Computed values

Formula & Symmetry & System & Functional & Remark & Result & experimental value \\
\hline
FSeSm & R3̄m & - & r²SCAN & doubtful: it includes the strain energy of another functional's geometry & ΔE_f -2.83 eV/atom & - \\
nickel telluride (Ni₃Te₂) & Cmcm & - & r²SCAN & - & density of states N(E) averaged over approximately E_F ± 0.2 eV 0.672 states/eV per atom & - \\
orthorhombic CoMnSi & - & +1% [010] uniaxial strain & r²SCAN & - & maximum distance from Si to its first-shell neighbors 2.569 angstrom; mean strain normal to the load axis -0.290 % & - \\
molybdenum chromium carbide (Mo₂Cr₃C₂) & C2/m & +1.2% [100] uniaxial strain & AM05 & - & computed bandgap 0.00 eV & - \\
ordered AlSb₀.₂₅As₀.₇₅ & Amm2 & - & r²SCAN & - & cell volume per atom 24.5 Å^3/atom & - \\
Ti-Ni compound Ti₈Ni & I4/mmm & - & HSE & - & computed bandgap 0.00 eV & - \\
Fe2InSi & P4/mmm & - & r²SCAN-L & - & cell volume per atom 13.1 Å^3/atom & - \\
MoN₄Na₂Si & I4̄ & - & r²SCAN & - & bulk modulus B_0 85 GPa & - \\
Au-Ni-Cd compound Au₄NiCd & P4/mmm & - & GGA-PBEsol & - & crystal density 16.36 g/cm3; ⟨d_NN⟩ 2.751 angstrom; unit cell dimension a 2.956 angstrom; c lattice constant 11.14 angstrom; ⟨d_NN⟩ (Au site, 12-fold coordination) 2.865 angstrom & - \\
S₂Se₂TiZr & P3̄m1 & - & vdW-DF-cx & - & cell volume per atom 21.2 Å^3/atom & - \\
Cd₃PbS₂Se₂ & R3m & - & GGA-PBEsol & - & cell volume per atom 28.5 Å^3/atom & - \\
barium strontium zirconium oxide (BaSrZr₂O₆) & R3m & - & BLYP & - & computed bandgap 3.46 eV & - \\
cesium aluminum selenide (CsAlSe₃) & Cc & - & N12-SX & - & computed E_g (direct) 2.970 eV & - \\
Lu-Au-Cu compound Lu₂AuCu & Pmc2₁ & - & PET-MAD-S 1.6 (machine-learned potential) & - & ΔE_f -0.59 eV/atom & - \\
Hf4TiW & Amm2 & - & DFT-LDA & doubtful: it includes the strain energy of another functional's geometry & ΔE_f 0.11 eV/atom & - \\
Ta-Co compound TaCo₂ & Fd3̄m & magnetic ordering: ferromagnetic & GGA-PBEsol & - & cell volume per atom 12.2 Å^3/atom & TaCo2 (Fd-3m): volume = 12.59 Å³/atom (diffraction) \\
Bi₂O₆Te & Cmce & -1% [010] uniaxial strain & r²SCAN & - & maximum distance from Te to its first-shell neighbors 1.959 angstrom; mean strain normal to the load axis 0.213 % & - \\
HfZrIr2Co2In2 & P-4m2 & -1.6% biaxial strain in the (001) plane & GGA-PBEsol & - & unit cell dimension a 4.411 angstrom; c lattice constant 6.495 angstrom; crystal density 13.16 g/cm3; ⟨d_NN⟩ 2.733 angstrom; shortest In nearest-neighbour distance 2.728 angstrom; maximum distance from In to its first-shell neighbors 2.750 angstrom & - \\
manganese titanium fluoride (MnTiF₆) & P1̄ & - & GGA-PBEsol & - & polycrystalline shear modulus in the Voigt-Reuss-Hill approximation 19.27 GPa; isotropic Young's modulus in the Voigt–Reuss–Hill (VRH) scheme 37.10 GPa; largest single-site spin moment (m_max) 4.285 μB; Poisson's ratio ν_H in the Hill approximation -0.037; speed of sound (longitudinal, polycrystalline) 3.467 km s⁻¹; polycrystalline transverse sound velocity 2.495 km s⁻¹ & - \\
Al₂Cu₂Hf₂IrPt & P4mm & - & MS0 & doubtful: it includes the strain energy of another functional's geometry & total-energy difference E − E(ordered P4̄m2) 86.11 meV per atom & - \\
Cu3Au-type InPt₃ & - & +1.6% [110] uniaxial strain & HSE & - & density of states N(E) averaged over approximately E_F ± 0.2 eV 0.528 states/eV per atom; mean magnitude of the group velocity on the Fermi surface 5.608 10⁵ m/s & - \\
Au-Tl compound AuTl & Pnma & - & HISS & doubtful: it relaxed to a cell whose proportions differ from the given one's by over 8% & lowest Γ-point phonon frequency excluding acoustic modes (imaginary reported as negative) 22.86 cm-1 & - \\
palladium tantalum fluoride (PdTaF₆) & Fm3̄m & - & r²SCAN+rVV10 & - & density of states N(E) averaged over approximately E_F ± 0.2 eV 1.080 states/eV per atom & - \\
vanadium iron sulfide (VFe₅S₈) & Pm & - & optB88-vdW & - & computed bandgap 0.00 eV & - \\
GeSe₃Tl₂ & P1̄ & - & GGA-PBEsol & - & hole conductivity effective mass (directional harmonic mean) 0.551 m_0 & - \\
O₂Si & P6₂22 & - & r²SCAN & - & computed bandgap 6.28 eV & O2Si (amorphous, fused silica): band gap = 9.0 eV (298 K) \\
Cs4CrSe4 & I-42m & - & DFT-LDA & - & largest single-site spin moment (m_max) 1.819 μB; magnetocrystalline anisotropy energy E_MCA (positive favors an easy axis) 0.004 meV per atom; E_MCA/V (easy axis positive) 0.016 MJ/m³; orbital contribution to the magnetic moment of the most magnetic element -0.037 μB & - \\
ordered In₀.₅Al₀.₅P & P4̄m2 & +3% [001] uniaxial strain & HSE06@PBE & - & computed bandgap 2.14 eV & In0.5Al0.5P (alloy, F-43m): smallest direct gap = 2.69 eV (film, 5 K) \\
Pd-Ni compound Pd₅Ni₄ & Immm & -1% [100] uniaxial strain & r²SCAN & - & unit cell dimension a 2.690 angstrom; unit-cell edge length b 8.081 angstrom; c lattice constant 10.97 angstrom; crystal density 10.68 g/cm3; ⟨d_NN⟩ 2.574 angstrom; shortest Pd nearest-neighbour distance 2.552 angstrom & - \\
C₁₄H₁₄N₄Se₆ & P1̄ & - & r²SCAN+D3(BJ) & - & cell volume per atom 11.1 Å^3/atom & - \\
beryllium magnesium telluride (BeMg₂Te₃) & Cmc2₁ & - & mBJ & - & effective mass of electrons 0.47 m_0 & - \\
Ge₂S₃Sn₂Te & Cm & - & HSE & - & computed bandgap 0.45 eV & - \\